We ran MACE-MPA-0 (machine-learned potential) on TaNbO5 (space group Immm) (at 4.5 GPa) and found that its volume is 14 Å³ per atom.
When KLuSn2O6 (space group Amm2) (at 1.5 GPa) is calculated with PET-OMAD-S (machine-learned potential), the volume is 13 Å³ per atom.
When ordered Ga0.25In0.75N (space group P3m1) is calculated with PET-MAD-S 1.6 (machine-learned potential), the volume is 15 Å³ per atom.
When unstrained Ni3S2 (R32) is measured, the volume is 13.50 Å³/atom (diffraction). We ran PBE on heazlewoodite (Ni3S2) ((0001) biaxial strain, ε = +3%) and found that its volume is 14 Å³ per atom.